Calculated properties

formula  space group  system  functional  remark  cell volume per atom [A^3/atom]  expt.
Pb3SSeTe  P3m1, No. 156  -  DFT (LDA)  -  28.0  -
TiNbGe4  F222, No. 22  -1.5% biaxial strain parallel to (001)  CHGNet 0.3.0 (machine-learned potential)  -  16.1  -
LaCoAl4  Pmma, No. 51  -  DFT-PBE  -  18.3  volume 18.40 Å³/atom (diffraction)
wurtzite gallium nitride  -  -  DFT-PBEsol  -  11.4  volume 11.52 Å³/atom (diffraction)
Sr2HfNbO6  P4/mmm, No. 123  -  DFT-PBE  -  13.8  -
CrHg6  Fm-3m, No. 225  -  PET-OMat-S (machine-learned potential)  -  25.4  -
Pt3Pb2TeS  R3m  -1.5% biaxial strain in the (0001) plane  PET-MAD-S 1.6 (machine-learned potential)  -  23.4  -
Y2ZrO5  C2/c, No. 15  +1.5% biaxial strain parallel to (001)  DFT-PBE  -  14.7  -
ordered Cd0.25Zn0.75S  P3m1, No. 156  +1.5% biaxial strain parallel to (0001)  Stillinger-Weber (force field)  -  21.3  -
α-nickel(II) sulfide  -  -  DFT-PBEsol  -  12.8  volume 13.60 Å³/atom (diffraction)
NbAsP  Cm, No. 8  [010] axis strained uniaxially by -0.75%  SevenNet-0 (machine-learned potential)  -  17.6  -
Fe6ZnGa  P2/m  -  DFT (LDA)  -  11.3  -
TiRu3Al6  Amm2, No. 38  under 10 GPa pressure  SevenNet-l3i5 (machine-learned potential)  -  13.5  -
Pt2IrNiSi4  Pm, No. 6  -  DFT-PBEsol  -  13.9  -
ε-tetramanganese nitride  -  -  PET-OMat-S (machine-learned potential)  -  10.5  volume 11.57 Å³/atom (diffraction)
SnGe3Se2Te2  Pm, No. 6  -  DFT (LDA)  -  24.8  -
Cs3GaO3  C2/m, No. 12  -  DFT-PBEsol  -  22.7  -
NbMoS2Se2  R3m, No. 160  -  rev-vdW-DF2  -  20.0  -
Pt2GaBi  Pmmn, No. 59  -3% biaxial strain parallel to (001)  PET-OMat-S (machine-learned potential)  -  20.1  -
silver  Im-3m, No. 229  -  r2SCAN+D3(BJ)  -  17.1  Ag (Fm-3m): volume 17.05 Å³/atom (293 K, diffraction)
ordered Mg0.5Zn0.5O  R-3m, No. 166  -1.2% biaxial strain parallel to (0001)  DFT-PBEsol  -  9.4  -
rhombohedral aluminum carbide  -  -1.5% biaxial strain parallel to (0001)  SCAN  -  11.1  unstrained Al4C3 (R-3m): volume 11.42 Å³/atom (diffraction)
NiMn  R-3m, No. 166  -  DFT (LDA)  doubtful  10.0  NiMn (P4/mmm): volume 11.89 Å³/atom (diffraction)
1T-platinum diselenide  -  -  optB88-vdW  -  21.3  volume 20.18 Å³/atom (diffraction)
ordered Sn0.375Si0.625  C2/c, No. 15  [100] axis strained uniaxially by -3.6%  PET-OMat-S (machine-learned potential)  -  25.1  -
ordered Mg0.6Zn0.4O  R-3m, No. 166  [1-100] axis strained uniaxially by -3%  SevenNet-l3i5 (machine-learned potential)  -  9.7  -
K2La2SiC3O12  Pm, No. 6  -  PET-OMat-S (machine-learned potential)  -  14.7  -
Ta2AgAl  Pmmm  -  DFT-PBE  -  17.3  -
ordered Cd0.5Zn0.5O  P3m1, No. 156  -0.75% biaxial strain parallel to (10-10)  revPBE+D3  -  14.7  -
Mg2ZnO3  P-3m1, No. 164  [0001] axis strained uniaxially by -1.2%  RPBE+D4  -  9.6  -
In2TeS  R-3m  -  PET-OMat-S (machine-learned potential)  -  26.9  -
Nb5Mn5Si6  P31m, No. 157  under 4 GPa pressure  DFT (r2SCAN)  doubtful  14.3  -